La3AgSiSe7 (P63): theory against experiment

### Lattice constant a
| source | value | notes |
|---|---|---|
| r²SCAN | 10.9 Å | calculated |
| lab | 10.817 Å | hexagonal |

### Volume
| source | value | notes |
|---|---|---|
| r²SCAN | 26.17 Å³/atom | calculated |
| r2SCAN+rVV10 | 25.71 Å³/atom | calculated |
| HSE06 | 25.98 Å³/atom | calculated |
| lab | 24.16 Å³/atom | diffraction |

### Lattice constant c
| source | value | notes |
|---|---|---|
| r²SCAN | 6.1 Å | calculated |
| lab | 5.987 Å | hexagonal |
| lab | 6.064 Å | hexagonal |